First-principles data

| compound | space group | case | method | remark | result | measured |
|---|---|---|---|---|---|---|
| monoclinic W2GaCuO8 | No. 15 | Sn-on-Ga substitution, 1 in every 4 substituted | r2SCAN+D3(BJ)-ATM | - | computed largest spacing between adjacent energy levels near the Fermi level 0.804 eV; computed gap between the highest occupied and lowest unoccupied levels 0.000 eV | - |
| Cd2Zn5Te7 | R3m | Tl substituting for Cd (site 1 of 2), 1 in 6 | HISS | - | computed largest spacing between adjacent energy levels near the Fermi level 0.814 eV; computed gap between the highest occupied and lowest unoccupied levels 0.475 eV; total spin moment per cell 1 μB; maximum site-projected spin moment 0.189 μB | - |
| orthorhombic ordered Sc0.4Al0.6N | No. 44 | - | mBEEF | - | computed largest spacing between adjacent energy levels near the Fermi level 3.204 eV; computed gap between the highest occupied and lowest unoccupied levels 3.204 eV | - |
| ZnSnO3 | R32 | neutral Zn interstitial, 40-atom cell | B3LYP | - | computed largest spacing between adjacent energy levels near the Fermi level 2.183 eV; computed gap between the highest occupied and lowest unoccupied levels 0.000 eV | undoped ZnSnO3 (R-3): optical gap 3.7 eV (at an unstated temperature, by optical absorption) |
| ordered NiSe0.5S1.5 | - | neutral Se monovacancy in a sheet, periodic cell with 36 atoms | HSE | - | computed largest spacing between adjacent energy levels near the Fermi level 0.633 eV; computed gap between the highest occupied and lowest unoccupied levels 0.633 eV | - |
| tetragonal iron indium sulfide | No. 121 | neutral Fe monovacancy, periodic cell with 35 atoms | PBE0-1/3 | doubtful | computed largest spacing between adjacent energy levels near the Fermi level 2.767 eV; computed gap between the highest occupied and lowest unoccupied levels 2.767 eV | undoped FeIn2S4 (alloy, Fd-3m): band gap 1.45 eV (80 K, optical transmission) |
| tetragonal ordered Cd0.5Hg0.5S | No. 122 | neutral Cd on the Hg site, periodic cell with 32 atoms | GW (G₀W₀@r2SCAN) | - | computed largest spacing between adjacent energy levels near the Fermi level 0.810 eV; computed gap between the highest occupied and lowest unoccupied levels 0.810 eV | - |
| monoclinic ordered In0.2Ga0.8N | No. 8 | - | HSE | - | computed largest spacing between adjacent energy levels near the Fermi level 2.209 eV; computed gap between the highest occupied and lowest unoccupied levels 2.209 eV | In0.2Ga0.8N (alloy, P63mc): band gap 2.4 eV (film, 298 K, n-type, corrected for Fermi energy using interpolated electron mass, resonant Raman scattering) |
| alpha-GeTe | R3m | Cd substituting for Ge, 1 in 16 | HSE | - | computed largest spacing between adjacent energy levels near the Fermi level 0.544 eV; computed gap between the highest occupied and lowest unoccupied levels 0.544 eV | undoped GeTe (R3m): optical gap 0.8 eV (crystalline, approximate absorption edge, probably Burstein-shifted above the true gap) |
| monoclinic Al2GaP2Sb | No. 8 | - | HISS | - | computed largest spacing between adjacent energy levels near the Fermi level 1.864 eV; computed gap between the highest occupied and lowest unoccupied levels 1.864 eV | - |
| In2Ge2O7 | Fd-3m | Ni substituting for In, 1 in 8 | HISS | doubtful | computed largest spacing between adjacent energy levels near the Fermi level 1.614 eV | undoped In2Ge2O7 (C2/m): band gap 4.43 eV |
| monoclinic Pb2Cd2RbCs3 | No. 6 | Sb-on-Pb substitution (8-fold site), 1 in every 8 substituted | HSE | - | computed largest spacing between adjacent energy levels near the Fermi level 0.430 eV; computed gap between the highest occupied and lowest unoccupied levels 0.000 eV | - |